PBEsol+SOC gives UMn2 (space group #74) a density of states within about 0.2 eV of the Fermi level of 1.623 states/eV per atom. rev-vdW-DF2 gives ZrV2Se4Te2 (space group #156) (ferromagnetic) a lattice constant a of 3.586 Å, a lattice constant c of 18.66 Å, a density of 6.108 g/cm³ and a mean distance to the nearest neighbour of 2.613 Å. DFT-PBEsol predicts that IrSbTe (space group P213) has a calculated band gap of 0.56 eV. DFT-HSE06 gives Ga2STe2 (space group #44) a calculated band gap of 2.42 eV. TM gives CeNi2P2 (space group I4/mmm) an energy of formation of -1.07 eV/atom. DFT-r2SCAN predicts that VRh (space group P4/mmm) (+2% uniaxial strain along [100]) has a lattice constant c of 3.591 Å, a density of 9.448 g/cm³, a mean distance to the nearest neighbour of 2.644 Å, a shortest distance from V to its first shell of neighbours of 2.644 Å, a longest distance from V to its first shell of neighbours of 2.774 Å and a mean transverse strain of -0.534 %. In experiments on unstrained VRh (P4/mmm), a = 2.749, c = 3.595 Å (diffraction). DFT-PBEsol gives Cu2CdSnS2Se2 (space group #1) (P1-ordered, unlike-pair fraction 67%) an energy relative to the C2 order of 3.513 meV/atom. rVV10 predicts that C6H3Cl2NO2 (space group #11) (P = 2 GPa) has a volume of 11.2 Å³/atom. In the lab, C6H3Cl2NO2 (P21/m) at ambient pressure shows a volume of 13.26 Å³/atom (293 K, diffraction).